Computed values

Within DFT-LDA, an atomically thin sheet of Hf₂ZrSnSe₈ (in-plane εxx = εyy = +1%) is found to have a theoretical band gap Eg of 0.0 eV.
rutile TiO2 (space group P42/mnm) was studied in DFT (PBE), where its E − E(Pnma) equals 20.92 meV/atom.
Within vdW-DF-cx, BaPbNb₂O₆ (space group Fm-3m, #225) is found to have a density of electronic states g(E) within roughly 0.2 eV on either side of the Fermi level of 0.321 states/eV per atom, a modulus of rigidity (Hill average) of 73.73 GPa, an aggregate Young's modulus Y (VRH) of 195.6 GPa, a C11 of 348.6 GPa, a C12 of 107.1 GPa and a C44 of 52.39 GPa.
Within DFT (PBEsol), Mn3TeO6 (space group R3) is found to have a volume of 11 A^3/atom. Experimentally, Mn3TeO6 (R-3) has a volume of 12.11 Å³/atom (293 K, diffraction).
Within PBEsol+D3(BJ), In₂SeS (space group P2₁/m, #11) is found to have a theoretical band gap Eg of 0.2 eV.
Within rVV10, W₂Mo₂S₅Se₃ (space group P3m1, #156) ((0001)-plane biaxial strain: +2.4%) is found to have a volume of 20 A^3/atom.
NaLaTi2O6 (space group P4/mmm) (+2% biaxial strain in the (110) plane) was studied in r2SCAN meta-GGA, where its εzz (z normal to the (110) plane) equals -1.445 %.
CsVBr₃ (space group P6₃/mmc, #194) was studied in SevenNet-l3i5 (machine-learned potential), where its volume equals 34 A^3/atom. In the lab, it shows a volume of 31.36 Å³/atom (diffraction).
SiAl₇ (space group P4/mmm, #123) was studied in PET-OMat-S (machine-learned potential), where its frequency of the lowest Γ-point optical mode (negative values denote imaginary frequencies) equals 97.05 cm^-1.
β-quartz SiO₂ (ε_biax = +3% in the (0001) plane, all other strains zero) was studied in r2SCAN+rVV10, where its theoretical band gap Eg equals 5.8 eV. When unstrained SiO2 (phase not stated) is measured, the band gap is 9.0 eV (indirect).
zinc-blende SiGe (space group F-43m) was studied in HSE06 hybrid DFT, where its theoretical min. direct gap equals 2.159 eV.
Within DFT (PBEsol), CaMg₄Sc (space group R3m, #160) is found to have a formation energy per atom of 0.0 eV per atom.
Within MACE-MPA-0 (machine-learned potential), Ti₄PtNi₃Si₄ (space group Pm, #6) is found to have a formation energy per atom of -0.9 eV per atom.
NbSnS4 (space group C2/m) (+0.8% biaxial strain in the (100) plane) was studied in PBE+D3(BJ), where its density of electronic states g(E) within roughly 0.2 eV on either side of the Fermi level equals 0.408 states/eV per atom, its energy difference ΔE with respect to the unstrained lattice equals 1.035 meV/atom and its mean in-plane stress σ∥ (positive = tensile) equals 1.050 GPa.
Within LAK, MgScS2I (space group I-4m2) is found to have a volume of 27 A^3/atom.
Within GFN1-xTB (tight binding), WMoSe₄ (space group P-6m2, #187) ((0001)-plane biaxial strain: +0.5%) is found to have a hole conductivity effective mass (directional harmonic mean) of 0.652 m_e, an energy difference ΔE with respect to the unstrained lattice of 0.531 meV/atom and a mean in-plane stress σ∥ (positive = tensile) of 0.862 GPa.